formula	symmetry	case	measured	method	remark	maximum zone-center phonon frequency (no LO-TO splitting) [cm-1]
C4CrNb3	#221	under biaxial strain of +2% in the (001) plane	-	DFT (PBEsol)	without LO-TO splitting	641
Ba2MnO6Te	#225	-	-	vdW-DF2	not the ground state; without LO-TO splitting	431
Al3GaN3P	#8	under biaxial strain of -3% in the (010) plane	-	PET-MAD-S 1.6 (machine-learned potential)	without LO-TO splitting	698
As6BGa3In2	#25	-	-	PET-MAD-S 1.6 (machine-learned potential)	without LO-TO splitting	554
Ni2Sc3Zn	#123	-	-	HSE06 hybrid DFT	without LO-TO splitting	266
Br6NaPbTl	#149	-	-	SevenNet-l3i5+D3(BJ) (machine-learned potential)	without LO-TO splitting	140
Zr3Ti3Ge2Sb	P-62m	-	-	DFT (PBEsol)	without LO-TO splitting	301
CuHfSn	#216	-	-	PET-OMat-S (machine-learned potential)	without LO-TO splitting	193
Na4Cu2PSb	Amm2	-	-	DFT (PBEsol)	without LO-TO splitting	361
AgCuPbSe4Zn	#82	-	-	DFT-LDA	without LO-TO splitting	222
BrF5MnRb2	#107	-	-	r2SCAN meta-GGA	without LO-TO splitting	615
As2In4NP	#160	-1% uniaxial strain parallel to [1-100]	-	SevenNet-0 (machine-learned potential)	without LO-TO splitting	457
AgAlIrMg	#216	in the unit cell of MgIrRhAl	-	MACE-MPA-0 (machine-learned potential)	without LO-TO splitting	340
Al4As4SeZn	#160	-	-	PET-OMat-S (machine-learned potential)	without LO-TO splitting	380
CNVW3	#44	under biaxial strain of +1.5% in the (010) plane	-	DFT (PBEsol)	without LO-TO splitting	722
HfPtSSe3	P3m1	at 1.5 GPa	-	r2SCAN+D3(BJ)	without LO-TO splitting	311
white tin (tin)	-	+1% uniaxial strain parallel to [100]	Sn (β-Sn, I41/amd): highest zone-centre phonon 126.6 cm⁻¹ (Γ5 mode, zero-pressure value of fit to pressure data, Raman spectroscopy)	SevenNet-l3i5 (machine-learned potential)	without LO-TO splitting	105
Ge6SiSn	#156	1.5 GPa	-	r2SCAN meta-GGA	without LO-TO splitting	377
AgCuHgSiTe4	#82	-	-	PET-OMat-S (machine-learned potential)	without LO-TO splitting	326
zircon-type yttrium orthovanadate	-	shear strain of +1.5% between the [001] and [100] directions	unstrained YVO4 (I41/amd): highest zone-centre phonon 890 cm⁻¹ (spontaneous Raman)	MACE-MPA-0+D3(BJ) (machine-learned potential)	without LO-TO splitting	881
Hg2SSeTe2Zn2	#35	-	-	Stillinger-Weber (force field)	without LO-TO splitting	402
TiHfMoSi6	P2	-	-	DFT (PBEsol)	without LO-TO splitting	410
indium vanadate-V	-	under biaxial strain of -3% in the (001) plane	unstrained InVO4 (Cmcm): highest zone-centre phonon 918 cm⁻¹ (Raman)	DFT (PBEsol)	without LO-TO splitting	844
Br5CaClV	#1	-	-	r2SCAN+rVV10	without LO-TO splitting	296
LaMoO6Ra2	#225	-	-	r2SCAN meta-GGA	without LO-TO splitting	752
CaMg2N2O8	#147	-	-	MACE-MPA-0 (machine-learned potential)	without LO-TO splitting	977
Cs2F4InRb	#10	-	-	vdW-DF2	without LO-TO splitting	223
CsLiS	#187	-	-	DFT (PBEsol)	without LO-TO splitting	359
CaCo2O6	#162	-	-	PET-OMat-S (machine-learned potential)	without LO-TO splitting	627
AsPO4	Cmcm	-	-	DFT (PBEsol)	without LO-TO splitting	1051
CdO8Sn2Zn3	#166	-	-	r2SCAN meta-GGA	without LO-TO splitting	690
HfSTe	P-3m1	-	-	optB88-vdW	without LO-TO splitting	297